First-principles data

When monoclinic Ge4Si5C5 (space group Cm, no. 8) is calculated with PET-OMat-S (machine-learned potential), the formation energy is 0.5 eV per atom.
When monoclinic In2BrI (space group Cm, no. 8) is calculated with LDA, the formation energy is -0.7 eV per atom.
We ran revPBE+D3(BJ) on orthorhombic SnSi3C4 (space group Amm2, no. 38) (remark: doubtful: it includes the strain energy of another functional's geometry) and found that its formation energy is 0.1 eV per atom.
Experimentally, SiO2 (P3121) has a formation enthalpy of -910.9 kJ/mol (298 K, Kubaschewski thermochemical tables). We ran AM05 on α-quartz SiO2 and found that its formation energy is -2.8 eV per atom.
We ran r2SCAN on hexagonal WMo7N8 (space group P-6m2, no. 187) (remark: doubtful: it includes the strain energy of another functional's geometry) and found that its formation energy is -0.5 eV per atom.
In the lab, HfTiO4 (orthorhombic alpha-PbO2 type, disordered, Pbcn) shows a formation enthalpy of -2034 kJ/mol (powder, 298 K, oxide-melt solution calorimetry with tabulated oxide enthalpies). When tetragonal HfTiO4 (space group P-4m2, no. 115) is calculated with r2SCAN (remark: doubtful: it includes the strain energy of another functional's geometry), the formation energy is -3.5 eV per atom.
We ran PBE on tetragonal Sr2HfSnO6 (space group I4/m, no. 87) (remark: doubtful: it includes the strain energy of another functional's geometry) and found that its formation energy is -2.8 eV per atom.
When monoclinic Ag2CuSn (space group P2_1/m, no. 11) is calculated with PBE (remark: doubtful: it includes the strain energy of another functional's geometry), the formation energy is 0.0 eV per atom.